Simulation summary

At the DFT (r2SCAN) level, LiGdCl$_4$ (I4$_1$/a) shows a calculated energy gap of 3.55 eV.
According to hybrid DFT (HSE06), Cs$_2$CaAt$_2$I$_2$ (I4/mmm) has a calculated min. direct gap of 4.38 eV.
According to r2SCAN+rVV10, CsAcO$_2$ (R$\bar{3}$m) has a volume per atom of 22.5 Å³/atom.
At the G0W0@r2SCAN level, LiAl$_2$O$_2$N (Cmc2$_1$) shows a calculated smallest vertical QP gap minus fundamental QP gap (G₀W₀ without e–h interaction) of 0.00 eV.
At the r2SCAN+U, scaled to measurement level, KCaY(PO4)2 (P64) (ion: Mn2+) shows a Mn²⁺ emission energy (r2SCAN+U) of 2.12 eV.
At the hybrid DFT (HSE06) level, SbC2N2F5 (Cmcm) shows a calculated energy gap of 6.28 eV.
According to DFT (r2SCAN), GdCu$_{18}$In$_9$Ga$_8$O$_{36}$ (P3m1) has a modulus of elasticity in shear of 45 GPa and a Young's modulus of elasticity of 123 GPa.
According to DFT (r2SCAN), ScTi3Sn7SbO16 (C2/m) has a volume per atom of 15.6 Å³/atom.
At the DFT (r2SCAN) level, TeO$_3$ (R$\bar{3}$m) shows a ΔE$_f$ of -0.93 eV per atom. In experiments on TeO3 (R-3c), the formation enthalpy is -83.6 kcal/mol.
At the GW (G0W0@r2SCAN) level, Na$_5$SiO$_3$N (P2$_1$/m) shows a calculated energy gap of 3.98 eV.
At the DFT (r2SCAN) level, Ga$_2$Ti$_{43}$O$_{22}$ (P3m1) shows a magnetization M of 0.00 μ_B/atom.
According to DFT (r2SCAN), the (001) surface of V3Ni9Cu3Zn (P21/m) (no spin) has a vacuum work function of 4.93 eV.
According to DFT (r2SCAN), LaAg16Ga8Al7Se32 (P-4) has a ΔE$_f$ of -0.67 eV per atom.
According to r2SCAN+rVV10, a (0001) slab of Sc$_3$Hf$_4$N$_8$ (R$\bar{3}$m) has a surface energy γ of 0.64 J m⁻².
At the DFT-LDA level, Ba$_2$La$_2$Cu$_5$Au (P$\bar{3}$m1) (compare: mixture) shows a LDA-calculated energy gap of 0.00 eV.
According to r2SCAN+rVV10, the (001) surface of Y3Ge5Br (Pmmn) has a vacuum work function of 3.36 eV.
At the r2SCAN+rVV10 level, KY2AgTe4 (Cmcm) shows a volume per atom of 31.9 Å³/atom.
According to hybrid DFT (HSE06), Mo$_2$Te$_3$Se (P3m1) has a calculated energy gap of 0.99 eV.
According to the study of adsorption in HSE06+D4 (starting from r2SCAN's structures), the (110) surface of chalcopyrite MgSiAs2 (I-42d) (slab: large) has a H adsorption energy (HSE06+D4) of 0.03 eV.
At the DFT (r2SCAN) level, AgCu3Cl4 (I-42m) shows a density of 4.38 g/cm³, an E$_{hull}$ (compound itself excluded from the hull) of 56 meV per atom and an energy of cohesion of 3.03 eV per atom.
At the hybrid DFT (HSE06) level, GeO$_2$ (I4$_1$/amd) shows a calculated min. direct gap of 5.21 eV, a calculated band gap with SOC of 4.56 eV, a density of 5.62 g/cm³ and an E$_{hull}$ (compound itself excluded from the hull) of 67 meV per atom. Experiment gives GeO2 (rutile, P42/mnm) a band gap of 4.68 eV and a band gap of 4.68 eV (10 K, optical absorption). Experiment gives GeO2 (α, tetragonal, P42/mnm) a density of 6.239 g/cm³ (293 K).
At the DFT (r2SCAN) level, a (1 0 0) slab of NaCl-type HfC shows a vacuum work function of 4.16 eV. As measured, it has a work function of 3.26 eV (single crystal, (100) face, emitter tip, from Fowler-Nordheim slope and energy distribution, field emission).
At the hybrid DFT (HSE06) level, In$_3$AsP$_2$ (Cc) shows a calculated energy gap of 1.07 eV.
According to r2SCAN+U, Sr2NiNbO6 (I4/m) has a volume per atom of 12.1 Å³/atom.